DFT results

Within PBEsol, tetragonal ordered GaP0.8Sb0.2 (I-4m2) is found to have a minimum optical phonon frequency ω_min at the Γ point (imaginary modes negative) of 51.60 1/cm.
Within PET-OMat-S (machine-learned potential), orthorhombic TaWMo2 (Cmmm) is found to have a minimum optical phonon frequency ω_min at the Γ point (imaginary modes negative) of 85.26 1/cm.
Within PBEsol, PbB2GeO6 (R-3) (on the lattice of CaB2GeO6) is found to have a minimum optical phonon frequency ω_min at the Γ point (imaginary modes negative) of 111.1 1/cm.
monoclinic TiPtSSe3 (Pm) was studied in BEEF-vdW, where its minimum optical phonon frequency ω_min at the Γ point (imaginary modes negative) equals 87.16 1/cm.
Within PBEsol, BeZnPbSiAs4 (I-4) is found to have a minimum optical phonon frequency ω_min at the Γ point (imaginary modes negative) of 68.43 1/cm.
rhombohedral ordered Hg0.75Zn0.25Se (R3m) was studied in PBEsol, where its minimum optical phonon frequency ω_min at the Γ point (imaginary modes negative) equals 19.74 1/cm.
CdHg3Te4 (I-42m) (+6.75% shear strain between [001] and [110]) was studied in r2SCAN, where its minimum optical phonon frequency ω_min at the Γ point (imaginary modes negative) equals 17.26 1/cm.
Within PET-OMAD-S (machine-learned potential), tetragonal In7PSb6 (I-4m2) is found to have a minimum optical phonon frequency ω_min at the Γ point (imaginary modes negative) of 28.51 1/cm, an isotropic average of the lattice thermal conductivity tensor at 300 K of 7.328 W/(m·K), a phonon thermal conductivity κ_ph in the plane normal to c at 300 K of 8.350 W/(m·K) and a Tr(κ_L)/3 at 300 K with zero isotopic mass variance of 7.355 W/(m·K).
orthorhombic TaRh (Pmma) was studied in PBEsol+SOC, where its minimum optical phonon frequency ω_min at the Γ point (imaginary modes negative) equals 27.27 1/cm.
SrTiO3 (R-3) (+3% biaxial strain in the (10-10) plane) was studied in r2SCAN, where its minimum optical phonon frequency ω_min at the Γ point (imaginary modes negative) equals 121.4 1/cm, its ε_∞ (isotropic average) equals 4.244 and its mean long-wavelength refractive index equals 2.060. Experimentally, unstrained SrTiO3 (Pm-3m) has a refractive index of 2.41 (visible light). Experimentally, unstrained SrTiO3 (cubic perovskite, Pm-3m) has an electronic permittivity of 5.1 (single crystal, ellipsometry).
Within rev-vdW-DF2, gamma-indium monoselenide (R3m) is found to have a minimum optical phonon frequency ω_min at the Γ point (imaginary modes negative) of 37.14 1/cm, an isotropic average of the lattice thermal conductivity tensor at 300 K of 6.685 W/(m·K), a phonon thermal conductivity κ_ph in the plane normal to c at 300 K of 9.322 W/(m·K), a lattice thermal conductivity in the c direction at 300 K of 1.411 W/(m·K) and a Tr(κ_L)/3 at 300 K with zero isotopic mass variance of 6.807 W/(m·K). Measurements on it find a thermal conductivity of 0.76 W/(m K) (along c, 295 K, time-domain thermoreflectance), a thermal conductivity of 8.5 W/(m K) (γ, in the basal plane) and a thermal conductivity of 1.74 W/(m K) (γ, along c).
Within LDA, rhombohedral Sc2GeSe (R-3m) (+2.25% shear strain between [0001] and [1-100]) is found to have a minimum optical phonon frequency ω_min at the Γ point (imaginary modes negative) of 157.6 1/cm.